- Ta (Pm-3n): SevenNet-l3i5 (machine-learned potential) mean atomic volume 18.7 Å³ per atom [lab value: Ta (P-421m): volume 18.44 Å³/atom (295 K, diffraction)]
- B3AlAs4 (Amm2): GGA-PBEsol polycrystalline shear modulus in the Voigt-Reuss-Hill approximation 80.23 GPa, Hill-averaged Young's modulus 193.9 GPa, polycrystalline Poisson's ratio ν (Hill average) 0.208, theoretical Vickers hardness (H_v, empirical model) 12.12 GPa, longitudinal acoustic velocity (polycrystalline average) 6.823 km/s
- CrAl2 (Pnma, orthorhombic), collinear AFM, moments changing sign from one (010) plane to the next: DFT-LDA net magnetization 0.00 μ_B/atom
- Ti3TaNb2GeSi2 (Ima2, orthorhombic): GGA-PBEsol electronic density of states near the Fermi level (within about 0.4 eV) 0.776 states/eV per atom, energy relative to the ordered Amm2 structure -0.231 meV atom⁻¹
- Hf8Ru3Pt (P4/mmm, tetragonal): GGA-PBEsol mean atomic volume 18.2 Å³ per atom
- ordered Ta0.5Nb0.5W (Pmmm, orthorhombic): r2SCAN meta-GGA distance from tungsten to the furthest atom in its first coordination sphere 2.802 angstrom
- Ga2BP2As (I-4m2, tetragonal): HSE06 hybrid DFT calculated E_gap 1.19 eV
- ZrTiSnSe6 (P3m1, trigonal): DFT-LDA electronic density of states near the Fermi level (within about 0.2 eV) 0.177 states/eV per atom
- C30H36Br2N2O4 (P-1, triclinic): rVV10 calculated E_gap 1.72 eV
- 3C-carborundum, +2% (111) biaxial strain: GW (G0W0 from PBE) calculated E_gap 2.07 eV [lab value: unstrained SiC (3C, F-43m): band gap 2.2 eV (298 K)]
- CuPN2 (I-42d, tetragonal), -1.2% (001) biaxial strain: HSE06 hybrid DFT calculated E_g (direct) 3.752 eV, median optical transition energy 10.21 eV, energy relative to the unstrained structure 2.647 meV atom⁻¹, mean biaxial stress (tension positive) -3.408 GPa
- BaSrMg5Cu5 (Pmmm, orthorhombic): BEEF-vdW (remark: doubtful: it includes the strain energy of another functional's geometry) ΔH_f -0.08 eV per atom
- AlPO2Se2 (P1, triclinic): r2SCAN meta-GGA conduction-band effective mass 0.86 m_e
- yttrium monoaluminate perovskite, +3% (100) biaxial strain: optB86b-vdW calculated E_g (direct) 5.317 eV
- Mg4Pt2PdIn (R-3m, rhombohedral), lattice fixed to that of Mg4Pt2PdAg: r2SCAN meta-GGA bulk elastic modulus 123 GPa
- La3YSc2O6 (C2/m, monoclinic), uniaxially strained by +1% along [001]: optPBE-vdW electronic density of states near the Fermi level (within about 0.4 eV) 0.361 states/eV per atom